{"formula": "zinc manganese telluride ZnMn2Te4", "sg": "No. 227", "case": "+1.5% biaxial strain parallel to (111), zero out-of-plane strain", "xc": "DFT (PBE)", "net spin moment [μB/atom]": 1.13}
{"formula": "iron aluminum fluoride FeAlF5", "sg": "No. 71", "case": "uniaxial [010] strain of +2.25%", "xc": "PBE+U", "net spin moment [μB/atom]": 0.57}
{"formula": "Na2H4NiSe2O10", "sg": "No. 2", "case": "+2% biaxial strain parallel to (100), zero out-of-plane strain", "xc": "r²SCAN0", "net spin moment [μB/atom]": 0.11}
{"formula": "MnAuAl4 intermetallic", "sg": "No. 97", "xc": "DFT-LDA", "net spin moment [μB/atom]": 0.32}
{"formula": "lithium vanadium nickel sulfide Li2VNiS4", "sg": "No. 12", "xc": "DFT (PBEsol)", "net spin moment [μB/atom]": 0.08}
{"formula": "Mn3Ga intermetallic", "sg": "No. 11", "case": "+0.5% biaxial strain parallel to (010)", "xc": "DFT (PBE)", "remark": "doubtful: the run may have ended in a false, metastable or unconverged electronic or spin state", "net spin moment [μB/atom]": 0.00, "lab value": "unstrained Mn3Ga (tetragonal D0_22, I4/mmm): saturation moment per atom = 0.25 μB (approximate value)"}
{"formula": "manganese zinc tin carbide Mn6ZnSnC2", "sg": "No. 123", "xc": "WC", "net spin moment [μB/atom]": 0.81, "lab value": "MnSn0.166667Zn0.166667C0.333333 (alloy, Pm-3m): saturation moment per atom = 0.192 μB (1.8 K, isothermal magnetization M(H))"}
{"formula": "Fe3SO6", "sg": "No. 146", "case": "at p = 15 GPa", "xc": "DFT-LDA", "remark": "doubtful: the smearing may have much effect on the result", "net spin moment [μB/atom]": 0.42}
{"formula": "Cu2HgSiO4", "sg": "No. 164", "xc": "RPBE", "remark": "doubtful: the run may have ended in a false, metastable or unconverged electronic or spin state", "net spin moment [μB/atom]": 0.00}
{"formula": "BiCoO2S", "sg": "No. 25", "xc": "optB88-vdW", "net spin moment [μB/atom]": 0.00}
{"formula": "VGa3 intermetallic", "sg": "No. 223", "case": "at p = 10 GPa", "xc": "DFT (PBEsol)", "remark": "not the ground state; doubtful", "net spin moment [μB/atom]": 0.10}
{"formula": "TiTaCo8Cu2 intermetallic", "sg": "No. 160", "xc": "DFT (PBEsol)", "net spin moment [μB/atom]": 0.51}
{"formula": "Mn2Pt3Ni3 intermetallic", "sg": "No. 99", "xc": "DFT-LDA", "net spin moment [μB/atom]": 1.06}
{"formula": "Co6Pd intermetallic", "sg": "No. 164", "case": "+0.75% biaxial strain parallel to (0001)", "xc": "DFT (PBEsol)", "remark": "doubtful", "net spin moment [μB/atom]": 1.43}
{"formula": "neodymium iron scandium oxide Nd2FeScO6", "sg": "No. 123", "case": "using the La2FeScO6 cell parameters", "xc": "HSE06 hybrid DFT", "net spin moment [μB/atom]": 0.90}
{"formula": "lutetium chromium germanide LuCr4Ge2", "sg": "No. 136", "xc": "DFT (PBE)", "net spin moment [μB/atom]": 0.00}